With PBE+D3(BJ), we obtain for lithium in Fm3̄m a volume per atom of 18.3 Å³ per atom. Experiment gives it a volume of 21.35 Å³/atom (diffraction). With PBE, we obtain for the lanthanum gallium selenide LaGaSe₃ in R3c a volume per atom of 32.5 Å³ per atom. With PET-MAD-S 1.6 (machine-learned potential), we obtain for HfZr3C4 in I4/mmm a volume per atom of 13.0 Å³ per atom. Calculations on MnP-type zirconium monotelluride with PBE yield a volume per atom of 24.8 Å³ per atom. Experimentally, it has a volume of 24.20 Å³/atom (293 K, diffraction). Calculations on Zn₈Cd₂Te₅SSe₄ in Pm with Stillinger-Weber (force field) yield a volume per atom of 26.2 Å³ per atom. With PBE, we obtain for Si₃Sn₂Ge in Cm a volume per atom of 26.1 Å³ per atom. Calculations on Ta₂AsP in Imm2 with PET-OMat-S (machine-learned potential) yield a volume per atom of 16.7 Å³ per atom. With PBEsol, we obtain for scheelite-type sodium perrhenate a volume per atom of 13.9 Å³ per atom. With PBE, we obtain for ZnMg₇S₆SeTe in Cm a volume per atom of 24.9 Å³ per atom. Calculations on Bi3SbTe6 in Pm with r²SCAN+D3(BJ) yield a volume per atom of 34.5 Å³ per atom. With MACE-MPA-0+D3(BJ) (machine-learned potential), we obtain for SnZrS₂Se₂ in Pm a volume per atom of 23.5 Å³ per atom. With r2SCAN, we obtain for the cadmium indium gallium selenide CdInGaSe₄ in I4̄ a volume per atom of 27.5 Å³ per atom. With PET-MAD-S 1.6 (machine-learned potential), we obtain for the Pt-Ag-Cu compound PtAgCu₂ in Pmm2 a volume per atom of 14.1 Å³ per atom. With PBEsol, we obtain for the Ru-Al compound RuAl₂ in I4/mmm a volume per atom of 13.7 Å³ per atom. With r2SCAN, we obtain for β-silver telluride in P2₁/c a volume per atom of 23.0 Å³ per atom. Experimentally, Ag2Te (P21/c) has a volume of 22.61 Å³/atom (diffraction). With revPBE+D3(BJ), we obtain for Si₃As₄ in P4̄3m a volume per atom of 20.5 Å³ per atom. With PBEsol, we obtain for the Hf-Ti compound HfTi in C2 a volume per atom of 19.1 Å³ per atom. With PET-OMat-S (machine-learned potential), we obtain for the zinc cadmium mercury sulfide Zn₃Cd₂HgS₆ in P1 a volume per atom of 23.1 Å³ per atom. Calculations on Ta2Nb2MoWP6 in Amm2 with r2SCAN yield a volume per atom of 15.4 Å³ per atom. Calculations on SnTiCaSrO₆ in Pmmm with MACE-MPA-0+D3(BJ) (machine-learned potential) yield a volume per atom of 12.6 Å³ per atom. With SevenNet-0 (machine-learned potential), we obtain for AgPd2AuSn2 in P-3m1 a volume per atom of 18.7 Å³ per atom. Calculations on Al₂PAs in P3m1 with MACE-MPA-0 (machine-learned potential) yield a volume per atom of 22.1 Å³ per atom. Calculations on silver copper sulfide in Cmcm with r2SCAN yield a volume per atom of 18.3 Å³ per atom. As measured, it has a volume of 18.00 Å³/atom (diffraction). With PBEsol, we obtain for RuCePO in P4/nmm a volume per atom of 15.5 Å³ per atom. Calculations on CrB-type calcium monosilicide with MACE-MPA-0 (machine-learned potential) yield a volume per atom of 23.6 Å³ per atom. As measured, it has a volume of 24.22 Å³/atom (diffraction). With PBE, we obtain for α-quartz GeO2 in P3221 a volume per atom of 14.4 Å³ per atom. Measurements on it find a volume of 13.53 Å³/atom (diffraction). With PBE, we obtain for rock-salt zirconium carbide a volume per atom of 13.1 Å³ per atom. As measured, ZrC (Fm-3m) has a volume of 12.98 Å³/atom (298 K, diffraction). Calculations on the manganese cobalt phosphide MnCoP in Pnma with PBE yield a volume per atom of 11.4 Å³ per atom. As measured, MnCoP (Pnma) has a volume of 11.68 Å³/atom (diffraction). Calculations on rock-salt lithium chloride in Fm3̄m with PBEsol yield a volume per atom of 16.2 Å³ per atom. In the lab, LiCl (Fm-3m) shows a volume of 17.00 Å³/atom (diffraction). Calculations on β-gallium oxide with MACE-MPA-0+D3(BJ) (machine-learned potential) yield a volume per atom of 10.7 Å³ per atom. Experiment gives it a volume of 10.44 Å³/atom (273 K, diffraction). Calculations on lanthanum monotelluride in I4/mmm with PET-OMAD-S (machine-learned potential) yield a volume per atom of 32.6 Å³ per atom. When LaTe (Fm-3m) is measured, the volume is 32.91 Å³/atom (diffraction). With r²SCAN+D4, we obtain for CdMg3Zn2Se6 in P3m1 a volume per atom of 25.2 Å³ per atom.